Calculated properties

## BaSrMnSnO6 (space group P3m1)
GGA-PBE results
net magnetic moment μ: 0.3 Bohr magnetons per atom

## Re2SeTe3 (space group P3m1, no. 156)
rSCAN results
net magnetic moment μ: 0.3 Bohr magnetons per atom

## Mo2V2S7Se (space group Pm, no. 6), uniaxial strain ε = -3% along [001]
PBE+D3(BJ) results
net magnetic moment μ: 0.1 Bohr magnetons per atom

## CoCu2 (space group I4/mmm, no. 139)
GGA-PBEsol results
net magnetic moment μ: 0.6 Bohr magnetons per atom

## FePt3Ni2 (space group P2/m, no. 10), biaxially strained by -0.8% in the (001) plane
GGA-PBEsol results
net magnetic moment μ: 0.9 Bohr magnetons per atom

## KMgNiO6I (space group P312), +3.6% biaxial strain in the (0001) plane
LDA+U results
net magnetic moment μ: 0.2 Bohr magnetons per atom

## Li2Ni12As7 (space group P-6, no. 174)
GGA-PBE results
net magnetic moment μ: 0.0 Bohr magnetons per atom

## VTaAs2Br2, nanosheet
GGA-PBE results
net magnetic moment μ: 0.2 Bohr magnetons per atom

## ZrV3Si2Ge2 (space group Pm), on the lattice of ZrTi3Si2Ge2
revPBE results
net magnetic moment μ: 0.3 Bohr magnetons per atom

## ZrReS2Te2 (space group P-6m2, no. 187)
r2SCAN+D3(BJ) results
net magnetic moment μ: 0.1 Bohr magnetons per atom

## ZrCrSi2 (space group Immm, no. 71)
GGA-PBE results
net magnetic moment μ: 0.0 Bohr magnetons per atom

## antifluorite potassium hexabromoosmate, ε = +2% along [001], all other strain components zero
GGA-PBEsol results
net magnetic moment μ: 0.2 Bohr magnetons per atom

## MnZnSe2 (space group R3m)
HSE results
remark: not the ground state
net magnetic moment μ: 1.2 Bohr magnetons per atom

## Cr2SSe (space group P3m1, no. 156), at the lattice parameters of Mn2SSe
GGA-PBEsol results
net magnetic moment μ: 2.0 Bohr magnetons per atom

## TiCo2Hg (space group Fm-3m, no. 225), at the lattice parameters of TiCo2Sn
r²SCAN results
remark: doubtful
net magnetic moment μ: 0.5 Bohr magnetons per atom

## Li3CuF6 (space group P2_1/c, no. 14)
LDA+U results
net magnetic moment μ: 0.2 Bohr magnetons per atom

## gamma-nickel
GGA-PBE results
net magnetic moment μ: 0.7 Bohr magnetons per atom
lab value: saturation moment per atom 0.604 μB (fcc)

## Y2RuAlO6 (space group Fm-3m)
LAK results
net magnetic moment μ: 0.1 Bohr magnetons per atom

## WTi3O8 (space group C222, no. 21)
GGA-PBEsol results
net magnetic moment μ: 0.1 Bohr magnetons per atom

## GdRh3B (space group Pm-3m), -3.6% uniaxial strain along [001], other dimensions held
GGA-PBEsol results
net magnetic moment μ: 1.4 Bohr magnetons per atom
lab value: unstrained GdRh3B (cubic perovskite, Pm-3m): saturation moment per atom 1.374 μB (ceramic, 2 K, isothermal magnetisation)

## ScFeGe (space group P-62m), -0.8% uniaxial strain along [0001]
GGA-PBE results
net magnetic moment μ: 0.6 Bohr magnetons per atom

## Cr2MoO6 (space group Aea2, no. 41)
r²SCAN results
net magnetic moment μ: 0.7 Bohr magnetons per atom

## Fe2Pt3Pd3 (space group P4mm, no. 99), at the lattice parameters of Fe2Pt3Ni3
r²SCAN results
net magnetic moment μ: 1.1 Bohr magnetons per atom

## hexagonal Laves phase NbFe2, -4.5% biaxial strain in (0001), no Poisson relaxation
GGA-PBE results
remark: doubtful
net magnetic moment μ: 0.1 Bohr magnetons per atom